{"formula": "LiYbTe2", "sg": "P4/mmm, No. 123", "xc": "HSE06", "remark": "4f levels left out", "calculated band gap Eg [eV]": 0.42}
{"formula": "Ga4S4SeTe", "sg": "C2/m", "xc": "GGA-PBEsol", "enthalpy of formation [eV per atom]": -0.18}
{"formula": "BaC4O4 (barium squarate)", "sg": "I4_1/amd, No. 141", "xc": "HSE06", "enthalpy of formation [eV per atom]": -1.23}
{"formula": "Ag8CuSn3", "sg": "P3m1, No. 156", "xc": "r²SCAN+SOC", "enthalpy of formation [eV per atom]": 0.17}
{"formula": "ScRh4Ga3", "sg": "Pmmm, No. 47", "xc": "r²SCAN", "DOS within ~0.2 eV of EF [states/eV per atom]": 0.300}
{"formula": "HgGaSbTe", "sg": "R3m, No. 160", "xc": "GGA-PBEsol", "enthalpy of formation [eV per atom]": -0.13}
{"formula": "SO2 (sulphur dioxide)", "sg": "Aea2, No. 41", "case": "at 1 GPa", "xc": "DD-r²SCANH", "calculated band gap Eg [eV]": 6.61}
{"formula": "BaIrPb", "sg": "P4/nmm, No. 129", "case": "at 6 GPa", "xc": "GGA-PBEsol", "589 nm reflectivity [%]": 48.80, "refractive index n (λ = 589 nm)": 2.933, "k at 589 nm": 2.729, "refractive index n (λ = 193 nm)": 1.700, "k at 193 nm": 2.050}
{"formula": "NiAs-type scandium monotelluride", "sg": "P6_3/mmc, No. 194", "case": "-2.4% uniaxial strain along [11-20]", "xc": "GGA-PBEsol", "remark": "doubtful", "E(ε) − E(0) [meV per atom]": 3.529}
{"formula": "PAsTe3", "sg": "P2_1/m, No. 11", "xc": "PET-OMat-S (machine-learned potential)", "remark": "without LO-TO splitting", "maximum zone-center phonon frequency (no LO-TO splitting) [cm^-1]": 269}
{"formula": "Lu2CuO4", "sg": "I4/mmm, No. 139", "xc": "r²SCAN-L", "DOS within ~0.2 eV of EF [states/eV per atom]": 0.100}
{"formula": "AuCuZn2", "sg": "Pmmn, No. 59", "case": "-0.8% biaxial strain in the (001) plane", "xc": "HSE06", "V/N [Å³/atom]": 14.4, "lab value": "unstrained AuCuZn2 (Fm-3m): volume = 14.26 Å³/atom (diffraction)"}
{"formula": "ScAuAl", "sg": "P-62m", "xc": "GGA-PBEsol", "V/N [Å³/atom]": 18.0}
{"formula": "Ti2Ir2Co2CdGa", "sg": "P-4m2, No. 115", "case": "on the lattice of Ti2Ir2Co2ZnGa", "xc": "r²SCAN+rVV10", "DOS within ~0.2 eV of EF [states/eV per atom]": 0.334, "electron spin polarization in an energy window around EF [%]": 60.07, "maximum local spin moment [μ_B]": 1.090}
{"formula": "Sr2NiO4", "sg": "I4/mmm", "case": "spins ferromagnetic", "xc": "HSE06", "maximum local spin moment [μ_B]": 0.024}
{"formula": "Cd5Zn2Se2Te5", "sg": "R3m, No. 160", "xc": "SevenNet-l3i5+D3(BJ) (machine-learned potential)", "enthalpy of formation [eV per atom]": -0.40}
{"formula": "Li3CoC4", "sg": "Immm, No. 71", "xc": "HSE06", "calculated band gap Eg [eV]": 0.00}
{"formula": "CoAg3Al3", "sg": "R3m, No. 160", "xc": "PET-OMat-S (machine-learned potential)", "remark": "without LO-TO splitting", "maximum zone-center phonon frequency (no LO-TO splitting) [cm^-1]": 318}
{"formula": "Gd3Co2Zn", "sg": "P4/mmm", "case": "on the lattice of Lu3Co2Zn", "xc": "HISS", "calculated band gap Eg [eV]": 0.00}
{"formula": "C15b MgLaNi4", "case": "-3% biaxial strain in the (001) plane", "xc": "PET-OMAD-S (machine-learned potential)", "E(ε) − E(0) [meV per atom]": 13.46, "mean in-plane stress σ∥ (positive = tensile) [GPa]": -5.238}
{"formula": "Ba5Se4Te", "sg": "I4/m", "xc": "GLLB-SC", "directional harmonic mean hole mass ⟨1/mh*⟩⁻¹ [m₀]": 0.566}
{"formula": "HfPdAgAl", "sg": "P-43m, No. 215", "xc": "GGA-PBEsol", "DOS within ~0.4 eV of EF [states/eV per atom]": 0.415, "total-energy difference E − E(ordered F-43m) [meV per atom]": -3.411}
{"formula": "CoNiAgCu", "sg": "Pmm2, No. 25", "xc": "HSE06", "DOS within ~0.2 eV of EF [states/eV per atom]": 0.308, "electron spin polarization in an energy window around EF [%]": -33.99, "maximum local spin moment [μ_B]": 2.186}
{"formula": "NiRuF6", "sg": "P312", "xc": "PBEsol+DMFT", "maximum PM-phase persistent d-shell moment [μ_B]": 1.910, "largest unscreened (instantaneous) d-shell local moment [μ_B]": 2.091}
{"formula": "C6H8N2O2", "sg": "P2_1/c, No. 14", "case": "at 4 GPa", "xc": "rVV10", "V/N [Å³/atom]": 7.3, "lab value": "C6H8N2O2 (P21/c) at ambient pressure: volume = 8.64 Å³/atom (173 K, diffraction)"}
{"formula": "AlSbSe4", "sg": "P2/m, No. 10", "xc": "rev-vdW-DF2", "mass per unit volume [g cm⁻³]": 5.333, "mean nearest-neighbor separation [Å]": 2.608, "unit cell dimension a [Å]": 6.345, "cell parameter along the b axis [Å]": 3.750, "cell parameter along the c axis [Å]": 6.517, "∠(a, c) of the conventional cell [°]": 111.1}
{"formula": "Ni2AgSn6", "sg": "C2/m", "xc": "r²SCAN", "V/N [Å³/atom]": 21.6}
{"formula": "In5AlP5Bi", "sg": "P3m1, No. 156", "xc": "GFN1-xTB (tight binding)", "remark": "without LO-TO splitting", "maximum zone-center phonon frequency (no LO-TO splitting) [cm^-1]": 353}
{"formula": "IrInS4", "sg": "P2/m, No. 10", "xc": "r²SCAN+D3(BJ)-ATM+SOC", "V/N [Å³/atom]": 19.2}
{"formula": "RbCo3O6", "sg": "C2/m, No. 12", "case": "+2% biaxial strain in the (010) plane", "xc": "BEEF-vdW", "DOS within ~0.2 eV of EF [states/eV per atom]": 0.654, "electron spin polarization in an energy window around EF [%]": -92.40, "maximum local spin moment [μ_B]": 0.536}
{"formula": "CaSiP2O8", "sg": "C2/c, No. 15", "xc": "HSE06", "calculated band gap Eg [eV]": 7.78}
{"formula": "SrCaIrGaO6", "sg": "Cm, No. 8", "case": "+2% uniaxial strain along [001], other dimensions held", "xc": "HSE06", "maximum local spin moment [μ_B]": 1.240}